Simulation summary

We ran r2SCAN+rVV10 on the (213) silicon ditelluride surface (I-42d, tetragonal) (remark: may be polar) and found that its E_surf is 0.56 J m-2.
We ran r2SCAN on the (001) Th4Ge3Bi surface (Pmmm, orthorhombic) and found that its NH3 adsorption energy ΔE_ads in the molecular state from r2SCAN is -1.06 eV.
When GaAl3O6 (Imm2, orthorhombic) is calculated with HSE06, the calculated electronic band gap is 5.40 eV. Experimentally, GaAl3O6 (alloy, R-3c) has a band gap of 7.88 eV (film, XPS energy-loss onset).
When OsIr2 (Immm, orthorhombic) is calculated with r2SCAN+rVV10, the density ρ is 22.70 g/cm^3, the formation energy ΔEcp relative to the most competing phases is 1 meV atom⁻¹, the cohesive energy Ec is 7.93 eV/atom and the total DOS at the Fermi energy is 0.68 per eV per atom.